Q: What does DFT-HSE06 give for Mg2BN2Cl in #15 (lattice fixed to that of Mg2BN2Br)?
A: The ⟨dNN⟩ is 1.781 Å and the mean bond length between the Cl site and its 2 nearest neighbours is 2.511 Å.

Task: estimate the DD-RSH-CAM result for PbCd2ZnSe4 in #6 (-2.4% isotropic strain within the (001) plane).
Answer: calculated min. direct gap 2.250 eV

Q: What does DFT-PBEsol give for LaPdGa2Si in Imm2?
A: The density of states within about 0.2 eV of the Fermi energy is 0.257 states/eV per atom, the shear modulus (VRH average) is 47.99 GPa, the modulus of elasticity (Hill average) is 125.1 GPa, the VRH Poisson's ratio is 0.303, the longitudinal sound speed in the polycrystalline material is 4.787 km s⁻¹ and the transverse elastic wave velocity in the polycrystal is 2.543 km s⁻¹.

Task: estimate the evGW@r2SCAN result for BaSrMgP2 in #8.
Answer: calculated Eg 1.95 eV

Task: estimate the WC result for Ti2AlC in #160 (remark: doubtful: it includes the strain energy of another functional's geometry).
Answer: ΔEf -0.77 eV atom⁻¹

Task: estimate the M08-SO result for Sr2Bi2O7 in #74.
Answer: calculated min. direct gap 4.293 eV

Task: estimate the DFT-HSE06 result for La2PtCu in Amm2.
Answer: V/N 25.6 Å³ per atom

Q: What does DFT-r2SCAN give for A15 Zr3Au?
A: The calculated Eg is 0.00 eV.
Experimentally, Zr3Au (Pm-3n) has a band gap of 0 eV (a metal, no gap).

Q: What does DFT-HSE06 give for WMn2 in #227 (remark: without LO-TO splitting)?
A: The maximum zone-center phonon frequency (no LO-TO splitting) is 241 cm^-1.

Task: estimate the DFT-HSE06 result for Cd4ZnSeTe4 in #119 (-0.75% isotropic strain within the (001) plane).
Answer: frequency of the lowest Γ-point optical mode (negative values denote imaginary frequencies) 31.23 cm^-1

Task: estimate the r2SCAN+SOC result for WRh2Cu in #139.
Answer: density of states within about 0.2 eV of the Fermi energy 0.423 states/eV per atom and mean carrier speed at the Fermi energy 5.720 10⁵ m/s

Q: What does HSEsol give for SrCa2Ga4 in #71?
A: The V/N is 25.7 Å³ per atom.